HgC12N6H8Br2 (P-1): calculated and measured properties

Volume: lab: 12.92 Å³/atom (298 K, diffraction) | calculated: r2SCAN+rVV10 12.16 Å³/atom